Computed values

Q: What does DFT-LDA give for trigonal Ge5SnS5Te (P3m1) (biaxially strained by -2.4% in the (0001) plane)?
A: The calculated band gap is 0.0 eV.

Task: estimate the HSE06 hybrid DFT result for K2Na2HfTe4 (C222).
Answer: calculated direct band gap 2.771 eV and hole eff. mass (directional harmonic avg.) 0.936 mₑ

Task: estimate the GGA-PBEsol result for monoclinic V2O5 (C2/m) (constrained to the Nb2O5 lattice).
Answer: calculated direct band gap 0.854 eV
When unstrained V2O5 (Pmmn) is measured, the smallest direct gap is 2.3 eV (powder, diffuse reflectance).

Q: What does GGA-PBEsol give for tetragonal AgYO (P4/nmm)?
A: The V/N is 18 A^3/atom.

Q: What does MACE-MPA-0 (machine-learned potential) give for NaAlHfO4 (I-4) (on the lattice of NaAlVO4)?
A: The minimum optical phonon frequency ω_min at the Γ point (imaginary modes negative) is 134.8 1/cm.

Q: What does PET-OMat-S (machine-learned potential) give for orthorhombic Al2PtCo (Pmc2_1)?
A: The ΔH_f is -0.6 eV per atom.

Task: estimate the GGA-PBEsol result for cubic NiPdZrGe (F-43m).
Answer: ΔH_f -0.6 eV per atom

Task: estimate the GGA-PBEsol result for orthorhombic Ir2Mn (Cmmm) (ε_[010] = +2.4%, uniaxial) (remark: doubtful: two programs disagree under PBEsol).
Answer: σ_uniaxial (tensile > 0) 6.545 GPa

Task: estimate the MACE-MPA-0 (machine-learned potential) result for Y2RuCo3 (R-3m).
Answer: ΔH_f -0.2 eV per atom

Task: estimate the GGA-PBEsol result for monoclinic RhNb (P2/m).
Answer: N(E) within ~0.2 eV of E_F 1.014 states/eV per atom

Q: What does HSE06 hybrid DFT give for tetragonal Hg2CuBS4 (I-4)?
A: The calculated band gap is 1.4 eV.

Task: estimate the BEEF-vdW result for tetragonal BeH2 (I-42d) (ε_[100] = -2.4%, uniaxial).
Answer: V/N 9 A^3/atom
Experimentally, unstrained BeH2 (Ibam) has a volume of 8.09 Å³/atom (diffraction).

Q: What does LAK give for SrAlLaIn (P4mm)?
A: The ΔH_f is -0.4 eV per atom.

Q: What does TM give for monoclinic ordered Hf0.5Ti0.5Se2 (P2/m) (+2% (100) biaxial strain, out-of-plane dimension fixed) (remark: doubtful: the gap is so narrow that the bands may be crossed or inverted)?
A: The calculated band gap is 0.1 eV.

Q: What does HISS give for tetragonal Al3Co (P4/mmm) (constrained to the TiAl3 lattice)?
A: The N(E) within ~0.2 eV of E_F is 0.243 states/eV per atom and the mean Fermi speed is 10.14 10⁵ m/s.

Task: estimate the evGW0@r²SCAN result for wurtzite ZnTe.
Answer: calculated direct band gap 2.616 eV
As measured, ZnTe (P63mc) has a band gap of 2.3 eV (nanostructure, micro-photoluminescence of single nanowires at room temperature).

Task: estimate the HSE06 hybrid DFT result for RbC (Immm).
Answer: calculated band gap 4.4 eV

Q: What does SCAN+rVV10 give for monoclinic SnPdSeS2 (C2/m)?
A: The calculated band gap is 1.1 eV.

Task: estimate the GGA-PBEsol result for cubic SnSrCl6 (Fm-3m).
Answer: minimum optical phonon frequency ω_min at the Γ point (imaginary modes negative) -45.94 1/cm

Q: What does vdW-DF3-opt2 give for monoclinic K2N2Cl (C2/m)?
A: The V/N is 23 A^3/atom.

Task: estimate the r2SCAN meta-GGA result for tetragonal BaMgSiSn2 (I-4m2) (constrained to the BaMgGaSn2 lattice).
Answer: N(E) within ~0.2 eV of E_F 0.263 states/eV per atom

Q: What does HSEsol give for rhombohedral InZnPdBa (R3m)?
A: The minimum optical phonon frequency ω_min at the Γ point (imaginary modes negative) is 58.53 1/cm.

Q: What does OFR2 give for orthorhombic VMo2Si6 (C222) (constrained to the Ti2VSi6 lattice)?
A: The N(E) within ~0.2 eV of E_F is 0.322 states/eV per atom.

Task: estimate the r2SCAN meta-GGA result for tetragonal InLiSe2 (P-4m2) (constrained to the LiGaSe2 lattice).
Answer: avg. NN distance r_NN 2.433 angstrom and mean In-site bond distance (CN = 4) 2.539 angstrom